Computed values

Formula	Space group	observed	Theory	Remark	Result
NiFe2VO6	C2	-	r2SCAN meta-GGA	-	volume 9.8 Å^3/atom
Cd(OH)2	Pna2_1	Cd(OH)2 (hexagonal, P-3m1): formation enthalpy = -560.7 kJ/mol (298 K)	r²SCAN+D4	-	enthalpy of formation -1.16 eV per atom
Cu(OH)F	Pna21	Cu(OH)F (P21/c): volume = 9.87 Å³/atom (diffraction)	PBE0	-	volume 8.8 Å^3/atom
MnSeO3	Pnma	-	a study of an altermagnet's splitting in HSE06 (with r²SCAN+U+rVV10's k-mesh correction)	from a coarse k-mesh	average altermagnetic spin splitting (HSE06) 0.014 eV
YbBeSn	P6_3mc	-	r2SCAN meta-GGA	-	shear modulus G 45 GPa; Young modulus 108 GPa
K2SiTe3	Cmc21	-	r2SCAN meta-GGA	-	mass density 3.12 g/cm^3; energy above the lowest-energy combination of other phases 65 meV/atom; cohesive energy (E_coh) 2.93 eV per atom
Tl3TaO4	Imm2	-	HSE06 hybrid DFT	-	volume 22.7 Å^3/atom
KIn(SO4)2	R-3	-	r2SCAN meta-GGA	-	mass density 3.51 g/cm^3; energy above the lowest-energy combination of other phases -35 meV/atom; cohesive energy (E_coh) 4.42 eV per atom
KNi4Sb2	R-3m	-	r²SCAN+rVV10	-	enthalpy of formation -0.23 eV per atom
(NH4)2MnCl6	I4/m	-	r2SCAN meta-GGA	-	magnetization μ_0M (r2SCAN) 0.00 T
CuCrP2Se6	R3	-	DFT (PBE)	-	net magnetic moment μ 0.30 μB/atom
KCdGeAs2	P-1	-	r²SCAN+rVV10	-	net magnetic moment μ 0.00 μB/atom
CsAgFeF6	C2/c	CsAgFeF6 (Pnma): volume = 16.27 Å³/atom (diffraction)	r2SCAN meta-GGA	-	volume 17.1 Å^3/atom
LiFeVO4	Cmcm	-	r²SCAN+U	-	enthalpy of formation -2.21 eV per atom
TiBe2Zn	R-3m	-	DFT (PBEsol)	-	enthalpy of formation -0.14 eV per atom
Rb2GeSe3	C2/m	-	DFT (PBE)	-	theoretical direct gap Eg^dir 1.55 eV
Mn2SbTe	Pnma	-	r2SCAN meta-GGA	-	net magnetic moment μ 0.00 μB/atom
Sr2CuAuAs2	Pmm2	-	r²SCAN+rVV10	-	theoretical bandgap 0.00 eV
K2CuSb	Cmcm	-	HSEsol	-	volume 31.8 Å^3/atom
CaAlSiN3	Cc	-	r2SCAN meta-GGA	-	shear modulus G 101 GPa; Young modulus 256 GPa
ReIrB2	P-6m2	-	r2SCAN meta-GGA	-	mass density 15.74 g/cm^3; cohesive energy (E_coh) 7.02 eV per atom; density of states at the Fermi energy 0.37 per eV per atom
CsTlF2	Fd-3m	-	PBE0	-	enthalpy of formation -2.21 eV per atom
ReOCl3	P4_2/mnm	-	r²SCAN+rVV10	-	volume 21.3 Å^3/atom
LaPt4Cd	P6_3mc	-	r2SCAN meta-GGA	-	net magnetic moment μ 0.00 μB/atom